formula & symmetry & case & theory & remark & result & experiment \\
\hline
Cs2F6FeRb & Fm-3m, no. 225 & - & HSE06 & - & largest local magnetic moment (spin contribution) 4.270 Bohr magnetons & - \\
Ga3InS4 & Cm, no. 8 & - & MACE-MPA-0+D3(BJ) (machine-learned potential) & - & bulk modulus B 33 GPa & - \\
Cd6Se5Te & P31m & - & HSE06 & - & computed band gap Eg 1.50 eV & - \\
NbTi(110) & Pm-3m, no. 221 & 9.1 Å thin film & HSE06 & - & computed band gap Eg 0.00 eV & - \\
Ba3FeO9Ta2 & P-3m1, no. 164 & - & r2SCAN & - & largest local magnetic moment (spin contribution) 3.678 Bohr magnetons & - \\
Cu2MgSi2Sr & P-3m1, no. 164 & Sn(Mg), 1 out of 4 & BLYP & doubtful: it includes the strain energy of another functional's geometry & energy of substitution 2.23 eV & - \\
Hf3C2Si & P63/mmc & - & HSE06 & - & elastic tensor component C33 353.7 GPa; elastic tensor component C44 154.3 GPa; VRH Poisson's ratio 0.206 & - \\
Al3As3In2P2 & Cm, no. 8 & Al(P)^× (next to 4 Al), 30-site supercell & LDA & doubtful & computed widest band gap in the vicinity of the Fermi level 0.500 eV & - \\
Ba2IrNiZn6(11-20) & R-3m, no. 166 & 9.9 Å thin film & r2SCAN & - & work function Φ 3.25 eV & - \\
Mo2S3Se & Pmc21 & sheet, 2 layers & HSE06+D3 & - & computed band gap Eg 1.70 eV & Mo2S3Se (alloy, P63/mmc): optical gap 1.79 eV (1 layer, photoluminescence) \\
Cl6CsV & C2/m, no. 12 & - & PBEsol & - & min. optical phonon freq. at Γ (imag. as negative) 31.40 cm^-1 & - \\
La2Au7Al3 & P2/m & neutral B interstitial, 24-atom cell, from the pure elements & HSE06 & doubtful: it includes the strain energy of another functional's geometry & energy of formation 1.96 eV & - \\
C4GeSi4Sn & Cm, no. 8 & - & PBEsol & - & E_f 0.18 eV atom⁻¹ & - \\
SSe3SnV & Pm, no. 6 & sheet, 1-layer & r²SCAN+D3(BJ) & - & net magnetization 0.18 Bohr magnetons per atom & - \\
MnTe8Ti & P422, no. 89 & - & r2SCAN & doubtful & E_f -0.26 eV atom⁻¹ & - \\
Na2PtI6 & R-3 & sheet, 1 layer & HSE06+D3(BJ) & - & computed minimum vertical band gap 2.333 eV & - \\
MgZrO3 & R-3 & - & HSE06 & - & computed minimum vertical band gap 6.340 eV & - \\
Nb4WMo5 & P4/mmm & (110) surface, 9.0 Å film & r²SCAN+SOC & doubtful: it includes the strain energy of another functional's geometry & surface energy σ 2.81 J/m² & - \\
Ag4CoSc5(110) & P4/mmm, no. 123 & 4.6 Å thin film & r2SCAN & - & work function Φ 3.48 eV & - \\
Pt3NiAl4 & P4/mmm & Cu substituting for Pt (14-fold site), 1 in 12 & r²SCAN+rVV10 & - & density of electronic states g(E) within roughly 0.4 eV on either side of the Fermi level 0.333 states/eV per atom & - \\
Al2O7V2(001) & C2/c, no. 15 & 14.5 Å thin film & HISS & - & largest local magnetic moment (spin contribution) 0.859 Bohr magnetons & - \\
AgCu9(100) & C2/m, no. 12 & 8.1 Å thin film & PBEsol & - & surface energy σ 1.91 J/m² & - \\
CeCrS3(010) & Pnma, no. 62 & 7.4 Å thin film & PBEsol & doubtful & net magnetization 0.79 Bohr magnetons per atom & - \\
PbCd2SeTe2 & Cm & (010) surface, 9.0 Å film & HSE06 & - & surface energy σ 0.20 J/m² & - \\